Simulation summary

1. trigonal Zr$_6$Ge$_2$N (space group P$\bar{3}$1m), under biaxial strain of -1% in the (11$\bar{2}$0) plane: PET-MAD-S 1.6 (machine-learned potential) energy relative to the unstrained cell 2.641 meV/atom, mean in-plane stress, positive in tension -2.031 GPa
2. ZrGeO4 (space group P4/nbm), +2% biaxial strain in the (001) plane: rigid-ion Morse (force field) volume 10.7 Å³ per atom [experiment: unstrained ZrGeO4 (I41/a): volume = 10.41 Å³/atom (diffraction)]
3. cubic V$_4$RhPt (space group F$\bar{4}$3m), under biaxial strain of +1.2% in the (001) plane: GGA-PBEsol volume 13.3 Å³ per atom
4. orthorhombic Y$_3$GaO$_6$ (space group Cmc2$_1$), P = 10 GPa: GGA-PBEsol (remark: doubtful) hole mass (harmonic mean over directions) 1.790 m_e